Calculations on Ca3GeSe3S (space group Pmn21, #31) with r2SCAN+rVV10 yield a cell volume per atom of 24 Å³ per atom. With r2SCANh, we obtain for the barium strontium arsenide Ba2SrAs2 (space group P21/c, #14) a cell volume per atom of 41 Å³ per atom. Calculations on Hf2ZrGe2C2 (space group P-3m1) with r²SCAN yield a cell volume per atom of 15 Å³ per atom. Calculations on the Fe-Ni-Ga compound FeNiGa4 (space group P4/mmm, #123) with r2SCAN+rVV10 yield a cell volume per atom of 15 Å³ per atom. With HSEsol, we obtain for Sr2KNClF (space group P3m1, #156) a cell volume per atom of 21 Å³ per atom. Calculations on the potassium cobalt manganese telluride KCoMnTe2 (space group Cc, #9) with r²SCAN yield a cell volume per atom of 27 Å³ per atom. With r²SCAN, we obtain for Bi2GeTeO8 (space group I-4, #82) a cell volume per atom of 13 Å³ per atom. With rev-vdW-DF2, we obtain for alpha-germanium monosulfide a cell volume per atom of 21 Å³ per atom. In the lab, it shows a volume of 20.48 Å³/atom (diffraction). Calculations on the lanthanum tin sulfide La2SnS5 (space group Pbam, #55) with r2SCAN+rVV10 yield a cell volume per atom of 22 Å³ per atom. With r²SCAN, we obtain for Rb4InHf3SbO12 (space group P3m1) a cell volume per atom of 14 Å³ per atom. With HSE, we obtain for ZnCa2LiAsTe2 (space group R3m, #160) a cell volume per atom of 26 Å³ per atom. With r²SCAN, we obtain for GdLa17O24ICl5 (space group P1, #1) a cell volume per atom of 20 Å³ per atom. Calculations on the tantalum carbide Ta6C5 (space group C2/m, #12) with r²SCAN yield a cell volume per atom of 12 Å³ per atom. Calculations on the hafnium cobalt hydride HfCoH2 (space group Pnma, #62) with r²SCAN yield a cell volume per atom of 9 Å³ per atom. With r²SCAN, we obtain for InCuCo2Hf3Sb2 (space group Imm2, #44) a cell volume per atom of 19 Å³ per atom. With r2SCAN+U, we obtain for mercuric chromate (space group C2/c, #15) a cell volume per atom of 16 Å³ per atom. With r2SCAN+rVV10, we obtain for MgSnN2 (space group Fd-3m) a cell volume per atom of 11 Å³ per atom. Calculations on the rhodium silver mercury germanide RhAgHgGe (space group F-43m, #216) with r2SCAN+rVV10 yield a cell volume per atom of 17 Å³ per atom. With r²SCAN, we obtain for HfNd2BO2N3 (space group Pnma, #62) a cell volume per atom of 13 Å³ per atom. Calculations on Zn2TiO4 (space group Imma) with HSE yield a cell volume per atom of 11 Å³ per atom. When Zn2TiO4 (P4322) is measured, the volume is 10.81 Å³/atom (diffraction). With r2SCAN0, we obtain for the calcium magnesium beryllium fluoride Ca7Mg16BeF48 (space group Cm, #8) a cell volume per atom of 13 Å³ per atom. Calculations on CsMg2RhSb3O11(OH) (space group P-1) with r²SCAN yield a cell volume per atom of 13 Å³ per atom. Calculations on the thulium gallium telluride Tm5GaTe4 (space group C2/m, #12) with r²SCAN yield a cell volume per atom of 28 Å³ per atom. Calculations on the titanium nitride Ti3N (space group R-3c, #167) with r²SCAN yield a cell volume per atom of 14 Å³ per atom.